Calculated properties

[PBEsol+DMFT] Ta2Mn3Ge [R-3m, rhombohedral], substitutional Ti impurity at the Ta site, 1 in 8: maximum long-time d-shell magnetic moment in the paramagnetic phase = 1.188 μB, maximum instantaneous local moment of a d shell = 2.304 μB
[r2SCAN+D3(BJ)] TiS2 [R3m], sheet, 3 layers: calculated band gap = 0.39 eV; vs observed: TiS2 (P-3m1): band gap = 1.0 eV (film, 1 layer, ARPES)
[r²SCAN] HfW2TiSi4 [Pm, monoclinic]: N(E) within ~0.4 eV of EF = 0.391 states/eV per atom
[HSE06] SnSb2Te4 [R-3m, rhombohedral]: calculated maximum bandgap in the neighbourhood of the Fermi energy = 0.529 eV, calculated HOMO-LUMO energy gap ΔEHL = 0.529 eV
[N12] Mg3Cd2Zn3Se8 [Pm, monoclinic], substitutional Ga impurity at the Zn site (site 2 of 3), 1 in 6 (remark: doubtful): net spin magnetic moment per cell = 0.480 μB, largest on-site spin moment = 0.111 μB
[optB86b-vdW] beta-diplatinum silicide, substitutional Cr impurity at the Si site (site 1 of 2), 16.7% Cr: N(E) within ~0.4 eV of EF = 0.470 states/eV per atom, spin polarization ratio near the Fermi energy = 48.34 %, net spin magnetic moment per cell = 2.062 μB, largest on-site spin moment = 2.182 μB
[MACE-MPA-0 (machine-learned potential)] VPt3Zn2 [P4/mmm, tetragonal]: formation energy from the elements = -0.57 eV/atom
[SOGGA] ScCu3Ga2 [P63/mmc] (remark: doubtful: it includes the strain energy of another functional's geometry): formation energy from the elements = -0.33 eV/atom
[PBEsol] VIr2Al8 [Immm, orthorhombic], (001) surface, 16.6 Å film: surface energy γ = 2.13 J/m2
[PBEsol] In2Te [P-3m1, trigonal], neutral In self-interstitial, 54-atom cell, In-rich: formation energy = 1.07 eV
[r²SCAN] Cs3Ag3P2 [R-3m, rhombohedral], neutral Cs vacancy (14-fold site), 32-atom cell, from the pure elements: formation energy = 1.97 eV
[LDA] BeZnS2 [Pmn21, orthorhombic]: calculated minimum direct band gap = 2.830 eV
[r²SCAN] Mg2Sn5 [P4/mbm], (101) surface, 7.7 Å film: average distance from each atom to its closest neighbor = 2.980 Å, vertical distance between the film's topmost and bottommost nuclei = 7.327 Å, minimum nearest-neighbour distance = 2.862 Å
[HSE06] Sc3HfZr2Ru3Ir3 [Imm2, orthorhombic]: calculated band gap = 0.00 eV
[SevenNet-0 (machine-learned potential)] Ag2In2GeO6 [C2/m, monoclinic]: formation energy from the elements = -1.21 eV/atom
[HSEsol] NiCu2Sn4 [C2/m, monoclinic], (010) surface, 10.3 Å film (remark: doubtful: it includes the strain energy of another functional's geometry): surface energy γ = 0.99 J/m2
[r2SCAN+D3(BJ)] NbGeTe4 [Cmc21]: formation energy from the elements = -0.27 eV/atom
[HSE06] Ti3Ni4 [R-3], Na substituting for Ni (14-fold site), 1 in 16 (remark: doubtful: it includes the strain energy of another functional's geometry): substitution energy E_sub = 2.91 eV
[PET-OMAD-S (machine-learned potential)] CaZnSe2 [Cmmm, orthorhombic]: ω_max(Γ) of the simulation cell = 244.2 cm^-1
[PBEsol] Ca2La2Ru [P4/mmm, tetragonal], neutral C interstitial defect, 30-atom cell: N(E) within ~0.4 eV of EF = 0.890 states/eV per atom
[PET-OMat-S (machine-learned potential)] Mn4Co3Ni [I4/mmm], (100) surface, 4.0 Å film: surface energy γ = 2.32 J/m2
[r²SCAN] BaSrIn, (110)-oriented film, about 14 Å thick, with Na for the outermost Ba: calculated band gap = 0.00 eV
[r2SCAN+rVV10] Na2NiVF7 [Imma, orthorhombic] (remark: not the ground state): largest on-site spin moment = 1.753 μB
[r²SCAN] Ti2SnN [P63/mmc], (11-20) surface, 6.3 Å film: work function φ = 3.87 eV